Simulation summary

With DFT-PBEsol, we obtain for MgCdZnO3 (space group Cm) (remark: doubtful) a static dielectric constant of 9.3. Calculations on Heusler TaNi2Al (-0.5% biaxial strain in the (001) plane) with DFT-PBEsol yield a volume of 12.9 Å³ per atom. Calculations on rhombohedral graphite (C) (space group R-3m) (-3.6% biaxial strain in the (0001) plane, other dimensions held) with GFN1-xTB (tight binding) yield an energy relative to the unstrained cell of 115.4 meV/atom and a mean in-plane stress, positive in tension of -65.32 GPa. Calculations on Pt6Zn2N (space group P4/mmm) (on the lattice of Ni6Zn2N) with DFT-HSE06 yield a density of states within about 0.2 eV of the Fermi level of 0.226 states/eV per atom. When unstrained CuPN2 (I-42d) is measured, a = 4.503, c = 7.616 Å (powder X-ray diffraction). Calculations on CuPN2 (space group I-42d) (-2.4% uniaxial strain along [001]) with DFT-r2SCAN yield a lattice constant a of 4.503 Å, a lattice constant c of 7.507 Å, a density of 5.346 g/cm³, a mean distance to the nearest neighbour of 1.758 Å, a shortest distance from Cu to its first shell of neighbours of 2.103 Å and a longest distance from Cu to its first shell of neighbours of 2.103 Å. With MS2, we obtain for HfMo2N (space group Cmmm) (on the lattice of HfTi2N) a density of states within about 0.2 eV of the Fermi level of 0.802 states/eV per atom and a mean Fermi velocity of 3.322 10⁵ m/s. With BLYP, we obtain for Na2LiAg2AuC6 (space group C2) (remark: doubtful) an electron effective mass of 0.43 electron masses. Calculations on Sc2Pt2Ni2ZnIn (space group P-4m2) with MACE-MPA-0 (machine-learned potential) yield an elastic Debye temperature of 223.7 K. With r²SCAN+D3(BJ), we obtain for Cs2Na2HgP2 (space group R-3m) a formation energy of -0.41 eV per atom. Calculations on InAl4P5 (space group R3m) (at 3 GPa) with DFT-HSE06 yield a computed smallest direct gap of 2.914 eV. With DFT-PBEsol, we obtain for PbIrF6 (space group R-3) a lowest optical phonon at the zone centre (negative if imaginary) of 84.71 cm⁻¹. Calculations on TiPtHg (space group P4/nmm) with HISS yield a density of states within about 0.2 eV of the Fermi level of 0.455 states/eV per atom.